Compound & Space group & System & Functional & Remark & Result & expt. \\
\hline
HfGe3Se6S2 & - & free-standing 2D crystal & LDA & doubtful: it includes the strain energy of another functional's geometry & mixing enthalpy ΔH_mix with respect to Ge2Se3S and Hf2Se3S in the same 2D structure 83.70 meV/atom & - \\
hexagonal GeSb2Te4 & R-3m, no. 166 & neutral tellurium on the germanium site (Te_Ge), supercell size: 28 atoms & optB88-vdW & - & near-Fermi-level density of states (DOS, window half-width ≈ 0.4 eV) 0.500 states/eV per atom & - \\
β-MoSi2 & P6222 & (11-20) surface, 8.4 Å film & LDA & - & workfunction 4.78 eV & MoSi2 (I4/mmm): work function = 4.73 eV \\
Sn4Ta2S10TeSe & - & free-standing 2D crystal & GGA-PBEsol & - & formation energy -0.57 eV/atom & - \\
monoclinic ZnMg3Hg2Cd2Se8 & Cm, no. 8 & - & GGA-PBE & - & volume 28.0 Å3/atom & - \\
rhombohedral GeSi7 & R3, no. 146 & aluminum at the silicon position (Al_Si) (site 1 of 3), -1.5% (0001) biaxial strain ({111} of the parent cubic lattice), 1 out of 28 replaced & SevenNet-l3i5 (machine-learned potential) & - & substitutional energy 0.23 eV & - \\
trigonal Mo2SSe3 & P-3m1, no. 164 & - & GFN1-xTB (tight binding) & doubtful: it relaxed to a cell whose proportions differ from the given one's by over 8% & calculated largest energy gap near the Fermi level 0.826 eV; calculated E_LUMO − E_HOMO 0.826 eV & - \\
monoclinic Ni6Co3Ru2Fe & Cm, no. 8 & - & AM05 & - & magnetization M 0.81 Bohr magnetons per atom & - \\
trigonal In2O3 & P3121, no. 152 & (0001) slab, thickness t = 4.9 Å & GGA-PBEsol & - & surface formation energy 1.31 J m⁻² & - \\
SnHfSiO6 & P2 & - & GGA-PBEsol & - & volume 19.9 Å3/atom & - \\
Ag3VO4 & C2/c & - & PW91 & - & m_h* (harmonic average over directions) 1.297 m0 & - \\
monoclinic Sn3Ge5 & Cm, no. 8 & - & GGA-PBE & - & formation energy 0.10 eV/atom & - \\
cubic Ta & Im-3m, no. 229 & (111) slab, thickness t = 12.5 Å & LDA & - & workfunction 4.14 eV & work function = 4 eV (bcc, single crystal, (111) face, thermionic emission) \\
rhombohedral Al2PAs & R3m, no. 160 & (11-20) slab, thickness t = 11.9 Å & GGA-PBE & - & surface formation energy 0.78 J m⁻² & - \\
tetragonal TiH2 & - & neutral hydrogen monovacancy (V_H), (001)-oriented, in-plane biaxial strain of +1.6%, supercell size 24 atoms & GGA-PBEsol & - & near-Fermi-level density of states (DOS, window half-width ≈ 0.4 eV) 0.368 states/eV per atom & - \\
monoclinic NbTaLu2O8 & P2, no. 3 & neutral oxygen monovacancy (V_O) (site 1 of 4), 24-atom host supercell, chemical potentials taken from the elemental phases & MACE-MPA-0+D3(BJ) (machine-learned potential) & - & E_f 6.19 eV & - \\
monoclinic PtSn2ZrSe8 & P2/m, no. 10 & free-standing 2D crystal, number of layers: 1 & r2SCAN+D3(BJ) & - & cleaving energy 0.30 J m⁻² & - \\
trigonal HgMgSe2 & P3m1, no. 156 & - & MACE-MPA-0 (machine-learned potential) & - & formation energy -0.73 eV/atom & - \\
monoclinic AuAg3As4O12 & C2, no. 5 & - & PBE+D3 & doubtful: it includes the strain energy of another functional's geometry & formation energy -0.78 eV/atom & - \\
Si2CGe & R3m & V substituting for Si (3-fold site), 1 in 14 & GGA-PBE & - & near-Fermi-level density of states (DOS, window half-width ≈ 0.4 eV) 0.267 states/eV per atom; spin polarization near the Fermi level 28.52 %; net magnetic moment of the simulation cell (spin only) 2.574 μB; maximum site-projected spin moment 1.887 μB & - \\
Sn2AsBr & Pmn21 & - & rev-vdW-DF2 & without LO-TO splitting & top zone-centre optical mode 205 cm^-1 & - \\
tetragonal CoFeO2 & P4/mmm, no. 123 & (110) slab, thickness t = 8.5 Å & GGA-PBEsol & not the ground state & mean nearest-neighbor separation 2.058 Å; z_max − z_min of the slab's atomic positions 6.573 Å; minimum interatomic distance 2.024 Å & - \\
orthorhombic GaAs & Cmc21, no. 36 & neutral arsenic monovacancy (V_As), in-plane strain: +1% biaxial, plane: (10-10), cell size: 32 atoms, μ_As at the As-rich limit & GGA-PBEsol & - & E_f 3.12 eV & - \\
monoclinic Zn3MgO4 & Cm, no. 8 & (010) slab, thickness t = 8.1 Å & GGA-PBEsol & - & surface formation energy 1.15 J m⁻² & - \\
trigonal CdMgS2 & P3m1, no. 156 & (11-20) slab, thickness t = 8.1 Å & HSE06@PBE & - & valence band maximum below the vacuum level 7.00 eV & - \\
trigonal GaIn3Se4 & P3m1, no. 156 & phosphorus at the selenium position (P_Se) (site 1 of 4), site fraction 1/16 & PBEsol+D3 & doubtful: it includes the strain energy of another functional's geometry & substitutional energy 1.58 eV & - \\
cubic WO3 & - & neutral oxygen monovacancy (V_O), supercell size: 32 atoms & TPSS & doubtful: the moment doesn't fit the electron count, so bands are partly filled on this k-mesh & net magnetic moment of the simulation cell (spin only) 0.665 μB; maximum site-projected spin moment 0.143 μB & - \\
rhombohedral Sn2SbCl & R-3m, no. 166 & (11-20) slab, thickness t = 9.0 Å & HSE & doubtful: the step to a band edge, which was taken from another method's bands, may not hold here & calculated E_g 0.48 eV & - \\
triclinic NbTi2N3 & P-1, no. 2 & neutral titanium monovacancy (V_Ti) (site 1 of 2), 24-atom host supercell, chemical potentials taken from the elemental phases & LDA & - & E_f 3.70 eV & - \\
trigonal Al3Cu2 & P-3m1, no. 164 & (0001) slab, thickness t = 10.0 Å & LDA & - & workfunction 4.40 eV & - \\
Co8As3P & Pm & - & GGA-PBEsol & - & mass per unit volume 9.039 g/cm³; mean nearest-neighbor separation 2.245 Å; lattice parameter along the a axis 5.474 Å; length of lattice vector b 3.579 Å; unit-cell edge length c 6.819 Å; β (conventional cell) 90.29 ° & - \\
tetragonal rutile SnO2 & - & (100) slab, thickness t = 11.9 Å & HSE06@PBE & - & calculated E_g 2.94 eV & bulk SnO2 (rutile, P42/mnm): band gap = 3.8 eV (powder, UV-vis-NIR diffuse reflectance) \\